Formula & Space group & Case & Method & Remark & Result & observed \\
\hline
BAl3N4 & Cm & - & SCAN & - & hole mass (harmonic mean over directions) 0.812 m_e & - \\
ordered W₀.₅Mo₀.₅S₂ & - & freestanding sheet & LAK & - & ionization energy 6.03 eV & - \\
ordered MoTe₀.₇₅S₁.₂₅ & Cm & (100) in-plane biaxial strain of -1% & PBE+D3(BJ) & - & mean electron mass 0.56 m_e & - \\
BiCoO2F2 & C2/c & - & PBE+U & - & net moment 0.00 μB/atom & - \\
InAs (indium monoarsenide) & - & - & PBE+D3(BJ) & - & calculated band gap 0.00 eV & band gap 0.36 eV (zinc blende) \\
Sr₂FeCuO₆ & Fm3̄m & - & PBEsol & - & density of states within about 0.2 eV of the Fermi level 0.428 states/eV per atom; spin polarisation near the Fermi level -36.46 %; largest spin moment on one atom 2.307 μB & - \\
Ge₂SbScTe₅ & P3m1 & - & LDA & - & calculated smallest direct gap 0.288 eV & - \\
ordered Na₀.₅Li₀.₅NiO₂ & Imma & - & PBE+U & - & volume 9.4 Å³/atom & - \\
KI & Fm-3m & - & PBEsol+D3(BJ) & - & static permittivity 4.9 & static permittivity 4.89 (NaCl structure, 298 K, at 1.6 kHz) \\
B2 NbRu & Pm-3m & - & LDA & - & density of states within about 0.2 eV of the Fermi level 1.488 states/eV per atom; mean Fermi velocity 3.398 10⁵ m/s & - \\
Cr₂ZrCN₂ & I4mm & (001) in-plane biaxial strain of -2.4% & PBEsol & - & density of states within about 0.2 eV of the Fermi level 0.499 states/eV per atom; spin polarisation near the Fermi level 17.43 %; largest spin moment on one atom 1.965 μB; energy relative to the unstrained cell 24.34 meV/atom; mean in-plane stress, positive in tension -17.05 GPa & - \\
ordered Sn₀.₅Ge₀.₂₅Si₀.₂₅O₂ & P2/m & - & PBE+D3(BJ) & doubtful: it includes the strain energy of another functional's geometry & energy of formation -1.81 eV/atom & - \\
Zr₂Nb₃C₂N₃ & R3m & external pressure of 6 GPa & r2SCAN & - & lattice constant a 3.178 Å; lattice constant c 38.74 Å; density 7.750 g/cm³; mean distance to the nearest neighbour 2.222 Å; shortest distance from N to its first shell of neighbours 2.229 Å; longest distance from N to its first shell of neighbours 2.302 Å & - \\
ordered In₀.₇₅Ga₀.₂₅P₀.₂₅Sb₀.₇₅ & Pmm2 & uniaxial [001] strain of +1.2% & PET-MAD-S 1.6 (machine-learned potential) & - & volume 31.0 Å³/atom & - \\
ZnSnGe₂O₇ & C2 & - & PBEsol & - & calculated smallest direct gap 2.123 eV & - \\
ScIn2AlO6 & R3 & - & HSE06 & - & calculated band gap 3.96 eV & - \\
ordered BaHf₀.₅Zr₀.₅O₃ & Fm3̄m & external pressure of 6 GPa & revPBE & - & calculated band gap 3.44 eV & - \\
TaPbS₂ & P6₃/mmc & (0001) in-plane biaxial strain of -0.8% & PBE & - & strain normal to the (0001) plane 0.296 % & - \\
MnTe (manganese monotelluride) & R3̄m & - & PBEsol+U & - & volume 25.1 Å³/atom & MnTe (P63/mmc): volume 25.20 Å³/atom (diffraction) \\
SrMn₂As₂ & P3̄m1 & (0001) in-plane biaxial strain of -1% & PBEsol & not the ground state & density of states within about 0.2 eV of the Fermi level 0.753 states/eV per atom; spin polarisation near the Fermi level -0.08 %; largest spin moment on one atom 2.272 μB; energy relative to the unstrained cell 1.191 meV/atom; mean in-plane stress, positive in tension -1.087 GPa & unstrained SrMn2As2 (trigonal CaAl2Si2-type, P-3m1): ordered moment 3.6 μB (for Mn, neutron diffraction) \\
anhydrite (CaSO4) & Cmcm & +0.8% uniaxial strain along [100] & MACE-MPA-0 (machine-learned potential) & - & energy relative to the unstrained cell 0.235 meV/atom; uniaxial stress, positive in tension 0.707 GPa & - \\
ordered Ge₁.₅Si₁.₅N₄ & C2 & uniaxial [001] strain of +2.4% & PBEsol & - & longest distance from Ge to its first shell of neighbours 1.870 Å; mean transverse strain -0.870 % & - \\
PbPS₃ & P2₁/c & - & r²SCANh & - & calculated band gap 3.10 eV & band gap 2.6 eV \\
Cs₂NaCoF₆ & R3̄m & (0001) in-plane biaxial strain of +0.5% & r²SCAN+rVV10 & - & largest spin moment on one atom 3.117 μB; energy relative to the unstrained cell 0.203 meV/atom; mean in-plane stress, positive in tension 0.381 GPa & - \\